{"compound": "IrCo9", "space_group": "P-6m2, hexagonal", "method": "BEEF-vdW", "N(E) within ~0.4 eV of EF [states/eV per atom]": 1.012, "electron spin polarization in an energy window around EF [%]": -44.72, "maximum spin magnetic moment on a single atom [μB]": 1.656}
{"compound": "LaMn7O12", "space_group": "Im-3", "method": "GGA-PBEsol", "N(E) within ~0.4 eV of EF [states/eV per atom]": 0.458, "electron spin polarization in an energy window around EF [%]": -24.15, "maximum spin magnetic moment on a single atom [μB]": 3.430, "expt.": "LaMn7O12 (C2/m): ordered moment = 3.86 μB (for Mn, the largest, on the A-site manganese, at 1.5 K, by neutron diffraction, on a powder)"}
{"compound": "Sc2Ag3Ga2", "space_group": "C2/m, monoclinic", "system": "Si atom occupying a Ga lattice site, 1 in 8", "method": "HSE03", "N(E) within ~0.4 eV of EF [states/eV per atom]": 0.453}
{"compound": "V3W3N4", "space_group": "P4mm, tetragonal", "system": "neutral vacant vanadium site (site 2 of 3), 40-atom cell", "method": "HSE", "N(E) within ~0.4 eV of EF [states/eV per atom]": 0.328}
{"compound": "Ni2Ag2Cu2Al9", "space_group": "P3m1", "system": "Fe substituting for Cu (site 2 of 2), 1 in 6", "method": "LDA", "N(E) within ~0.4 eV of EF [states/eV per atom]": 0.233}
{"compound": "TiAu2", "space_group": "I4/mmm", "method": "HSE", "N(E) within ~0.4 eV of EF [states/eV per atom]": 0.316, "electron spin polarization in an energy window around EF [%]": 30.36, "maximum spin magnetic moment on a single atom [μB]": 0.732}
{"compound": "TaNb3Mo4", "space_group": "P2/m", "method": "SG4", "N(E) within ~0.4 eV of EF [states/eV per atom]": 0.726}
{"compound": "Fe2Co3Ga", "space_group": "P2/m, monoclinic", "method": "OFR2", "N(E) within ~0.4 eV of EF [states/eV per atom]": 0.423, "electron spin polarization in an energy window around EF [%]": -8.67, "maximum spin magnetic moment on a single atom [μB]": 2.843}
{"compound": "Fe4Co2PtNi", "space_group": "P4/mmm, tetragonal", "system": "neutral vacant Ni site, 32-atom cell", "method": "r²SCAN", "N(E) within ~0.4 eV of EF [states/eV per atom]": 0.780, "electron spin polarization in an energy window around EF [%]": -66.31, "total spin magnetic moment of the cell [μB]": 62.99, "maximum spin magnetic moment on a single atom [μB]": 2.941}
{"compound": "TiV2Si6", "space_group": "C222, orthorhombic", "system": "neutral vacant vanadium site, 36-atom cell", "method": "r²SCAN", "N(E) within ~0.4 eV of EF [states/eV per atom]": 0.359}
{"compound": "Ta4Pt5Zn", "space_group": "P4/mmm, tetragonal", "system": "Pd atom occupying a Pt lattice site (site 1 of 3), 4% Pd", "method": "r²SCAN", "N(E) within ~0.4 eV of EF [states/eV per atom]": 0.489}
{"compound": "L21 TiCu2Al", "system": "vanadium atom occupying a Ti lattice site, 25% V", "method": "GGA-PBEsol", "N(E) within ~0.4 eV of EF [states/eV per atom]": 0.551, "electron spin polarization in an energy window around EF [%]": 27.07, "maximum spin magnetic moment on a single atom [μB]": 1.473}
{"compound": "Nb4Mo5", "space_group": "I4/mmm, tetragonal", "system": "Hf atom occupying a Nb lattice site, 1 in 12", "method": "HSE", "N(E) within ~0.4 eV of EF [states/eV per atom]": 0.519}
{"compound": "Cu10Sn3", "space_group": "P63/m, hexagonal", "system": "Mn atom occupying a Cu lattice site (site 1 of 4), 1 in 20", "method": "r²SCAN", "N(E) within ~0.4 eV of EF [states/eV per atom]": 0.236, "electron spin polarization in an energy window around EF [%]": -9.56, "total spin magnetic moment of the cell [μB]": 4.123, "maximum spin magnetic moment on a single atom [μB]": 4.087}
{"compound": "AlB2-type NbB2", "method": "HSE", "N(E) within ~0.4 eV of EF [states/eV per atom]": 0.285}
{"compound": "Ni2MoGe3", "space_group": "Pmc21, orthorhombic", "system": "Bi atom occupying a Ge lattice site (next to 4 Mo and 2 Ni), 1 in 12", "method": "optB88-vdW", "N(E) within ~0.4 eV of EF [states/eV per atom]": 0.368}
{"compound": "Ti2VSi2Ge", "space_group": "Cmmm, orthorhombic", "system": "neutral vacant Si site, 36-atom cell", "method": "r2SCAN+D3(BJ)-ATM+SOC", "N(E) within ~0.4 eV of EF [states/eV per atom]": 0.643}
{"compound": "Pt3S2Se2Te2", "space_group": "P3m1, trigonal", "method": "MGGAC", "N(E) within ~0.4 eV of EF [states/eV per atom]": 0.286}
{"compound": "Pd14AuBi", "space_group": "P4/mmm, tetragonal", "system": "neutral vacant Pd site (site 1 of 5), 32-atom cell", "method": "r2SCAN+SOC", "N(E) within ~0.4 eV of EF [states/eV per atom]": 1.207}
{"compound": "Sc4SbTe3", "space_group": "Cmmm, orthorhombic", "system": "As atom occupying a Sb lattice site, 1 in 4", "method": "r²SCAN", "N(E) within ~0.4 eV of EF [states/eV per atom]": 0.639}
{"compound": "Sc3S4", "space_group": "Cmmm", "system": "P substituting for S (4-fold site), 25% P", "method": "WC", "N(E) within ~0.4 eV of EF [states/eV per atom]": 0.251}
{"compound": "SrRhZnIn", "space_group": "R3m", "system": "Ir substituting for Rh, 1 in 8", "method": "HISS", "N(E) within ~0.4 eV of EF [states/eV per atom]": 0.434}
{"compound": "Ti2Fe2RhPtAl2", "space_group": "P-4m2, tetragonal", "system": "Au atom occupying a Rh lattice site, 1 in 4", "method": "r²SCAN", "N(E) within ~0.4 eV of EF [states/eV per atom]": 0.447, "electron spin polarization in an energy window around EF [%]": 38.06, "total spin magnetic moment of the cell [μB]": 6.033, "maximum spin magnetic moment on a single atom [μB]": 1.482}
{"compound": "Ta2NbW3Al2", "space_group": "C2, monoclinic", "method": "SCAN", "N(E) within ~0.4 eV of EF [states/eV per atom]": 0.868}